Calculated properties

According to MACE-MPA-0 (machine-learned potential), Pb4CdSnTe6 in P-3m1 has a Hill-averaged shear modulus GH of 15.86 GPa, a polycrystalline Young's modulus (Hill) of 41.92 GPa, a C11 of 56.99 GPa, a C12 of 30.12 GPa, a C13 of 29.84 GPa and a C33 of 59.13 GPa. At the PBE+D3(BJ) level, 1T-SnSe2 in P-3m1 shows a Hill-averaged shear modulus GH of 19.69 GPa, a polycrystalline Young's modulus (Hill) of 49.64 GPa, a C11 of 102.6 GPa, a C12 of 28.37 GPa and a C13 of 18.15 GPa. According to PET-MAD-S 1.6 (machine-learned potential), GeTa2C2Sn in P3m1 has a Hill-averaged shear modulus GH of 39.74 GPa, a polycrystalline Young's modulus (Hill) of 109.0 GPa, a C11 of 181.9 GPa, a C12 of 98.48 GPa, a C13 of 126.8 GPa and a C33 of 223.8 GPa. At the PET-OMat-S (machine-learned potential) level, ordered Al0.5In0.5N in P4/mmm shows a Hill-averaged shear modulus GH of 121.3 GPa, a polycrystalline Young's modulus (Hill) of 299.1 GPa, a C11 of 377.7 GPa, a C12 of 45.16 GPa, a C13 of 135.9 GPa and a C33 of 292.8 GPa. At the DFT-PBE level, SnGe3Si2N8 in Pm shows a Hill-averaged shear modulus GH of 74.39 GPa, a polycrystalline Young's modulus (Hill) of 194.4 GPa, a Poisson's ratio (Voigt–Reuss–Hill average) of 0.307, a Vickers hardness (empirical model) of 11.23 GPa and an isotropic aggregate VP of 7.500 km s⁻¹. At the DFT-PBEsol level, MgGeN2 in R3m shows a Hill-averaged shear modulus GH of 70.08 GPa, a polycrystalline Young's modulus (Hill) of 180.1 GPa, a C11 of 261.1 GPa, a C12 of 94.09 GPa and a C13 of 60.00 GPa. According to MACE-MPA-0 (machine-learned potential), TaMo3C4 in Pm-3m has a Hill-averaged shear modulus GH of 152.3 GPa, a polycrystalline Young's modulus (Hill) of 400.5 GPa, a C11 of 662.0 GPa, a C12 of 208.8 GPa and a C44 of 116.2 GPa. According to PBE+D3(BJ), ZrSnS4 in P-3m1 has a Hill-averaged shear modulus GH of 25.04 GPa, a polycrystalline Young's modulus (Hill) of 61.45 GPa, a C11 of 132.4 GPa, a C12 of 30.21 GPa and a C13 of 10.62 GPa. At the PET-OMat-S (machine-learned potential) level, Mg2Mn2N in P4/mmm shows a Hill-averaged shear modulus GH of 46.88 GPa, a polycrystalline Young's modulus (Hill) of 113.0 GPa, a Poisson's ratio (Voigt–Reuss–Hill average) of 0.205, an isotropic aggregate VP of 5.592 km s⁻¹, a shear sound speed (polycrystalline) of 3.406 km s⁻¹ and a Debye temperature from elastic constants of 462.8 K. According to DFT-PBEsol, rhombohedral GeSe has a Hill-averaged shear modulus GH of 35.78 GPa, a polycrystalline Young's modulus (Hill) of 86.92 GPa, a C11 of 121.4 GPa, a C12 of 24.97 GPa, a C13 of 31.50 GPa and a C33 of 59.95 GPa. At the PET-MAD-S 1.6 (machine-learned potential) level, WMo2N3 in P-6m2 shows a Hill-averaged shear modulus GH of 173.2 GPa, a polycrystalline Young's modulus (Hill) of 437.3 GPa and an energy relative to the ordered P-3m1 structure of 3.326 meV/atom. According to DFT (LDA), Si6GeSn5 in Cm has a Hill-averaged shear modulus GH of 33.96 GPa, a polycrystalline Young's modulus (Hill) of 85.26 GPa, a Poisson's ratio (Voigt–Reuss–Hill average) of 0.255, a Vickers hardness (empirical model) of 5.129 GPa, an isotropic aggregate VP of 4.883 km s⁻¹ and a shear sound speed (polycrystalline) of 2.800 km s⁻¹. At the PET-OMAD-S (machine-learned potential) level, HfTi3CN in Amm2 shows a Hill-averaged shear modulus GH of 124.3 GPa, a polycrystalline Young's modulus (Hill) of 304.1 GPa, a Poisson's ratio (Voigt–Reuss–Hill average) of 0.223, an isotropic aggregate VP of 6.914 km s⁻¹, a shear sound speed (polycrystalline) of 4.126 km s⁻¹ and a Debye temperature from elastic constants of 575.4 K. At the DFT-PBEsol level, Y3InN4 in Cmmm shows a Hill-averaged shear modulus GH of 105.0 GPa, a polycrystalline Young's modulus (Hill) of 260.8 GPa, a Poisson's ratio (Voigt–Reuss–Hill average) of 0.243, an isotropic aggregate VP of 6.877 km s⁻¹ and a shear sound speed (polycrystalline) of 4.008 km s⁻¹. According to Stillinger-Weber (force field), ZnHg5Te6 in P31m has a Hill-averaged shear modulus GH of 15.33 GPa, a polycrystalline Young's modulus (Hill) of 41.20 GPa, a C11 of 65.69 GPa, a C12 of 34.74 GPa, a C13 of 31.56 GPa and a C33 of 68.37 GPa. In experiments on CdTe (F-43m), the shear modulus is 14.2 GPa, the Young's modulus is 36.5 GPa (polycrystal, 298 K, hot-pressed Irtran), the C11 is 53.8 GPa (single crystal, 300 K), the C12 is 36.5 GPa (cubic, single crystal, 300 K, ultrasonic or resonance frequency), the C44 is 20.95 GPa (zincblende) and the Poisson's ratio is 0.4. At the SevenNet-0 (machine-learned potential) level, zinc-blende CdTe in F-43m shows a Hill-averaged shear modulus GH of 10.02 GPa, a polycrystalline Young's modulus (Hill) of 27.39 GPa, a C11 of 42.66 GPa, a C12 of 30.12 GPa, a C44 of 13.72 GPa and a Poisson's ratio (Voigt–Reuss–Hill average) of 0.367. In experiments on C (Fd-3m), the shear modulus is 535.7 GPa (295 K, Voigt-Reuss-Hill average of measured elastic constants). In experiments on C (diamond, Fd-3m), the Young's modulus is 1140 GPa. At the MACE-MPA-0 (machine-learned potential) level, 4H diamond (C) in P63/mmc shows a Hill-averaged shear modulus GH of 417.6 GPa, a polycrystalline Young's modulus (Hill) of 924.6 GPa, a C11 of 993.8 GPa, a C12 of 152.2 GPa, a C13 of 20.82 GPa and a C33 of 1154 GPa. At the PBE+D3 level, ordered AlAs0.5Sb0.5 in P-4m2 (at the lattice parameters of Ga2AsSb) shows a Hill-averaged shear modulus GH of 34.06 GPa, a polycrystalline Young's modulus (Hill) of 85.61 GPa, a C11 of 110.5 GPa, a C12 of 22.30 GPa and a C13 of 43.27 GPa. At the DFT-PBEsol level, In2AlP3 in I-4m2 (on the lattice of In2AlAs3) shows a Hill-averaged shear modulus GH of 34.16 GPa, a polycrystalline Young's modulus (Hill) of 81.02 GPa, a C11 of 94.16 GPa, a C12 of 8.96 GPa and a C13 of 26.62 GPa. According to MACE-MPA-0 (machine-learned potential), Mn2Fe3Pt4Ni3 in Amm2 has a Hill-averaged shear modulus GH of 84.66 GPa, a polycrystalline Young's modulus (Hill) of 218.1 GPa, a Poisson's ratio (Voigt–Reuss–Hill average) of 0.288, an isotropic aggregate VP of 4.724 km s⁻¹, a shear sound speed (polycrystalline) of 2.577 km s⁻¹ and a Debye temperature from elastic constants of 360.3 K. According to PET-OMAD-S (machine-learned potential), GaAlNP in P3m1 has a Hill-averaged shear modulus GH of 46.02 GPa, a polycrystalline Young's modulus (Hill) of 121.1 GPa, a C11 of 156.1 GPa, a C12 of 77.64 GPa, a C13 of 71.26 GPa and a C33 of 253.9 GPa. According to CHGNet 0.3.0 (machine-learned potential), SnCdZn4O6 in R3 has a Hill-averaged shear modulus GH of 22.79 GPa, a polycrystalline Young's modulus (Hill) of 62.98 GPa, a C11 of 117.0 GPa, a C12 of 72.94 GPa, a C13 of 65.94 GPa and a C33 of 162.1 GPa. At the PET-OMAD-S+D3(BJ) (machine-learned potential) level, GaBNP in P3m1 (at 5 GPa) shows a Hill-averaged shear modulus GH of 112.0 GPa, a polycrystalline Young's modulus (Hill) of 280.9 GPa, a C11 of 350.8 GPa, a C12 of 112.6 GPa, a C13 of 75.86 GPa and a C33 of 488.8 GPa. According to SevenNet-l3i5 (machine-learned potential), InAl2As3 in P3m1 has a Hill-averaged shear modulus GH of 28.25 GPa, a polycrystalline Young's modulus (Hill) of 73.14 GPa, a C11 of 102.0 GPa, a C12 of 40.08 GPa, a C13 of 36.03 GPa and a C33 of 106.0 GPa. At the DFT-r2SCAN level, Cd2HgS2Te in P3m1 shows a Hill-averaged shear modulus GH of 14.41 GPa, a polycrystalline Young's modulus (Hill) of 39.53 GPa, a C11 of 76.04 GPa, a C12 of 41.86 GPa, a C13 of 36.23 GPa and a C33 of 81.59 GPa. At the MACE-MPA-0 (machine-learned potential) level, Y2ScAlN4 in R3m shows a Hill-averaged shear modulus GH of 104.9 GPa, a polycrystalline Young's modulus (Hill) of 264.7 GPa, a C11 of 333.0 GPa, a C12 of 131.2 GPa, a C13 of 90.15 GPa and a C33 of 374.9 GPa. According to PET-OMAD-S (machine-learned potential), Ta2Zr3MoC6 in P3m1 has a Hill-averaged shear modulus GH of 162.9 GPa, a polycrystalline Young's modulus (Hill) of 404.5 GPa, a C11 of 467.8 GPa, a C12 of 145.3 GPa, a C13 of 170.8 GPa and a C33 of 434.4 GPa. According to MACE-MPA-0+D3(BJ) (machine-learned potential), MgCd2ZnSe4 in P3m1 has a Hill-averaged shear modulus GH of 14.46 GPa, a polycrystalline Young's modulus (Hill) of 39.43 GPa, a C11 of 68.61 GPa, a C12 of 41.26 GPa, a C13 of 32.18 GPa and a C33 of 86.08 GPa. At the DFT-r2SCAN level, ordered Sn0.5Si0.5 in P21 shows a Hill-averaged shear modulus GH of 41.55 GPa, a polycrystalline Young's modulus (Hill) of 99.14 GPa, a Poisson's ratio (Voigt–Reuss–Hill average) of 0.193, a Vickers hardness (empirical model) of 6.275 GPa and an isotropic aggregate VP of 4.658 km s⁻¹. At the SevenNet-0 (machine-learned potential) level, Fe2Co2PtNi3 in Pmm2 shows a Hill-averaged shear modulus GH of 48.96 GPa, a polycrystalline Young's modulus (Hill) of 134.8 GPa, a Poisson's ratio (Voigt–Reuss–Hill average) of 0.376, an isotropic aggregate VP of 4.807 km s⁻¹, a shear sound speed (polycrystalline) of 2.140 km s⁻¹ and a Debye temperature from elastic constants of 317.0 K. According to MACE-MPA-0 (machine-learned potential), LiCrS2 in C2/m has a Hill-averaged shear modulus GH of 38.39 GPa, a polycrystalline Young's modulus (Hill) of 96.71 GPa, a Poisson's ratio (Voigt–Reuss–Hill average) of 0.259, an isotropic aggregate VP of 6.086 km s⁻¹, a shear sound speed (polycrystalline) of 3.469 km s⁻¹ and a Debye temperature from elastic constants of 455.4 K. According to SevenNet-0 (machine-learned potential), CuAlO2 in R3m has a Hill-averaged shear modulus GH of 35.99 GPa, a polycrystalline Young's modulus (Hill) of 98.52 GPa, a C11 of 191.0 GPa, a C12 of 101.1 GPa, a C13 of 91.07 GPa and a C33 of 179.1 GPa.